Computed values

GGA-PBE run on Pb3Zr2TiO9 (Amm2), -1% biaxial strain in the (001) plane finished: computed bandgap energy = 2.68 eV
LDA run on MgSnO2 (Imma) finished: volume = 16.0 Å^3/atom
GGA-PBE run on Sn2GeSi3N8 (Pm) finished: electron band mass = 0.32 mₑ
GGA-PBE run on Bi2LuAlO6 (R3) finished: ρ_calc = 7.317 g/cm³, mean distance to the closest neighbouring atom = 2.016 Å, cell parameter a = 5.409 Å, unit-cell edge length c = 19.24 Å, mean distance d_avg of the 6 nearest atoms from the Bi site = 2.874 Å
rSCAN run on Ge3Sn3N8 (R-3m), ε_biax = -2% in the (11-20) plane finished: direction-averaged hole mass m_h (harmonic mean) = 0.696 mₑ
r²SCAN+D3(BJ) run on MgCdCl4, two-dimensional crystal, biaxial in-plane strain ε = +0.75% finished: IP = 8.32 eV
PET-OMat-S (machine-learned potential) run on HfZr3N4 (P-6m2) finished: formation energy = -1.77 eV/atom
GGA-PBEsol run on Hf3CrN4 (C2/m) finished: volume = 10.7 Å^3/atom
GGA-PBE run on wurtzite AlN (P63mc), ε = -2.25% along [11-20], all other strain components zero finished: computed smallest valence-to-conduction band gap at the same k-point = 4.305 eV; vs experiment: unstrained AlN (wurtzite, P63mc): band gap 6.2 eV (300 K, direct)
PBE+D3(BJ) run on LiBTe2 (P3m1) finished: density of states within about 0.2 eV of the Fermi energy = 0.331 states/eV per atom, average band velocity magnitude at E_F = 3.775 10⁵ m/s
LDA run on SnGeS4 (P-3m1), under +3.38% shear between [11-20] and [0001] finished: computed smallest valence-to-conduction band gap at the same k-point = 0.899 eV
GW (G₀W₀@LDA) run on LiMgF3 (Pm-3m) finished: computed smallest valence-to-conduction band gap at the same k-point = 7.546 eV
SevenNet-0 (machine-learned potential) run on Hf2Ni2Sn (P4/mbm), uniaxial [001] strain of -1% finished: volume = 16.9 Å^3/atom
r²SCAN run on rocksalt MgTe finished: volume = 26.3 Å^3/atom; vs experiment: MgTe (P63mc): volume 32.42 Å³/atom (diffraction)
PET-OMAD-S (machine-learned potential) run on WMo2N3 (C2/m), ordered C2/m structure with 33% unlike-atom pairs finished: formation energy = -0.55 eV/atom
GGA-PBEsol run on CdIn2GeO6 (P-6m2) finished: formation energy = -1.38 eV/atom
LDA run on Hg2Sb2Te5 (P-3m1), ordered P-3m1 structure with 43% unlike-atom pairs finished: density of states within about 0.4 eV of the Fermi energy = 0.432 states/eV per atom
LDA run on Al2NP (P3m1), ε_biax = -2.25% in the (10-10) plane (remark: without LO-TO splitting) finished: maximum zone-center phonon frequency (no LO-TO splitting) = 684 cm⁻¹
GGA-PBEsol run on fluorite-type AuGa2 finished: volume = 18.8 Å^3/atom; vs experiment: volume 18.57 Å³/atom (diffraction)
GGA-PBEsol run on zincblende BP (F-43m) (remark: without LO-TO splitting) finished: maximum zone-center phonon frequency (no LO-TO splitting) = 810 cm⁻¹; vs experiment: highest zone-centre phonon 794 cm⁻¹ (zinc blende, 300 K, Raman scattering)
optB88-vdW run on B3 TiN finished: density of states within about 0.2 eV of the Fermi energy = 0.450 states/eV per atom, average band velocity magnitude at E_F = 4.872 10⁵ m/s
PET-OMat-S (machine-learned potential) run on Li2FeNi3O8 (R-3m), uniaxial [0001] strain of -1.5% finished: volume = 9.7 Å^3/atom
r²SCAN run on VBGe2 (P3m1) finished: cell parameter a = 3.633 Å, unit-cell edge length c = 5.337 Å, ρ_calc = 5.636 g/cm³, mean distance to the closest neighbouring atom = 2.197 Å
LDA run on In2Ga2P2SbAs (P1) (remark: doubtful: it includes the strain energy of another functional's geometry) finished: formation energy = -0.20 eV/atom